Simulation summary

PET-MAD-S 1.6 (machine-learned potential) gives CsKH$_{2}$I$_{4}$ in I422 a second-order elastic constant C$_{44}$ of 4.14 GPa, a ν (Hill average) of 0.293, a longitudinal wave speed c$_{L}$ in a polycrystal of 2.087 km/s, an isotropic aggregate V$_{S}$ of 1.130 km/s and a Debye temperature from elastic wave velocities of 110.8 K.
GGA-PBEsol gives V$_{3}$Cr$_{5}$ intermetallic in P4/mmm a density of electronic states g(E) within roughly 0.2 eV on either side of the Fermi level of 0.607 states/eV per atom.
GGA-PBEsol gives Nb$_{6}$Fe$_{7}$ intermetallic in R$\bar{3}$m (at 8 GPa) a volume change of -3.463 %.
GGA-PBEsol gives Ni6AlTe2 in I4mm (+3% uniaxial strain along [001], other dimensions held) a density of electronic states g(E) within roughly 0.2 eV on either side of the Fermi level of 0.619 states/eV per atom, a strain energy of 5.951 meV atom⁻¹ and a uniaxial tensile stress (negative in compression) of 4.595 GPa.
LDA predicts that Ti$_{2}$Ir intermetallic in Fd$\bar{3}$m (remark: doubtful: it includes the strain energy of another functional's geometry) has an enthalpy of formation of -0.6 eV per atom.
MACE-MPA-0 (machine-learned potential) gives the potassium sodium niobium oxide KNaNb$_{2}$O$_{6}$ in Cm (remark: doubtful) a B$_{0}$ of 81 GPa. When KNaNb2O6 (alloy, Amm2) is measured, the bulk modulus is 120.3 GPa (98% dense, resonant ultrasound spectroscopy).
r2SCAN+rVV10 predicts that Mn$_{2}$CoS$_{2}$O$_{4}$ in Cm (+0.8% uniaxial strain along [010]) has a magnetic moment per atom of 0.7 Bohr magnetons per atom.
PET-OMat-S (machine-learned potential) predicts that V$_{4}$Fe$_{5}$Ga intermetallic in P4/mmm has a lowest optical-branch frequency at the BZ center (negative for an imaginary mode) of 73.77 cm^-1.